crystal & symmetry & system & theory & remark & result & lab value \\
\hline
HfZrTi2Te8 & P2/m & 1 + 1 superlattice & r²SCAN+D3(BJ) & - & ρ 6.662 g/cm³; mean nearest-neighbour distance 2.803 Å; lattice parameter a 6.722 Å; lattice parameter b 3.883 Å; length of lattice vector c 13.24 Å; β (conventional cell) 90.04 deg & - \\
ordered Ba$_{0.5}$Sr$_{0.5}$AuSi & P-6m2, no. 187 & 4/4 SL & DFT-r2SCAN & - & ρ 7.247 g/cm³; mean nearest-neighbour distance 2.811 Å; lattice parameter a 4.309 Å; length of lattice vector c 38.48 Å; mean separation ⟨d⟩ between strontium and its 12 closest neighbors 3.383 Å; mean separation ⟨d⟩ between barium and its 12 closest neighbors 3.540 Å & - \\
ZrRu2Ge2 & I4/mmm & - & DFT-r2SCAN & - & ρ 8.775 g/cm³; mean nearest-neighbour distance 2.552 Å; lattice parameter a 4.161 Å; length of lattice vector c 9.589 Å; mean separation ⟨d⟩ between germanium and its 5 closest neighbors 2.400 Å & - \\
ordered Hf$_{0.5}$Ti$_{0.5}$S$_2$ & P-3m1, no. 164 & 1/1 SL & r²SCAN+D3(BJ) & - & ρ 4.727 g/cm³; mean nearest-neighbour distance 2.482 Å; lattice parameter a 3.528 Å; length of lattice vector c 11.56 Å; mean separation ⟨d⟩ between hafnium and its 6 closest neighbors 2.518 Å; mean separation ⟨d⟩ between titanium and its 6 closest neighbors 2.446 Å & - \\
FeAlAgCuS$_4$ & I-4, no. 82 & 1/1 SL & DFT-PBEsol & not the ground state & ρ 4.170 g/cm³; mean nearest-neighbour distance 2.283 Å; lattice parameter a 5.342 Å; length of lattice vector c 10.68 Å; mean separation ⟨d⟩ between copper and its 4 closest neighbors 2.277 Å; mean separation ⟨d⟩ between silver and its 4 closest neighbors 2.465 Å & - \\
Cu3Au-type Ni$_3$Mn & - & - & DFT-PBEsol & - & ρ 8.910 g/cm³; mean nearest-neighbour distance 2.478 Å; lattice parameter a 3.505 Å; mean separation ⟨d⟩ between manganese and its 12 closest neighbors 2.478 Å & a = 3.59 Å (L1_2) \\
ordered Hf$_{0.5}$Ti$_{0.5}$Fe$_4$Zn & P-4m2, no. 115 & 2/2 SL & DFT-PBEsol & doubtful & ρ 9.103 g/cm³; mean nearest-neighbour distance 2.455 Å; lattice parameter a 4.698 Å; length of lattice vector c 13.29 Å; mean separation ⟨d⟩ between titanium and its 16 closest neighbors 2.771 Å; mean separation ⟨d⟩ between hafnium and its 16 closest neighbors 2.802 Å & - \\
BaAgSb & P63/mmc & - & DFT-r2SCAN & - & ρ 6.385 g/cm³; mean nearest-neighbour distance 3.087 Å; lattice parameter a 4.861 Å; length of lattice vector c 9.327 Å; mean separation ⟨d⟩ between silver and its 3 closest neighbors 2.807 Å & a = 4.837, c = 9.177 Å (diffraction) \\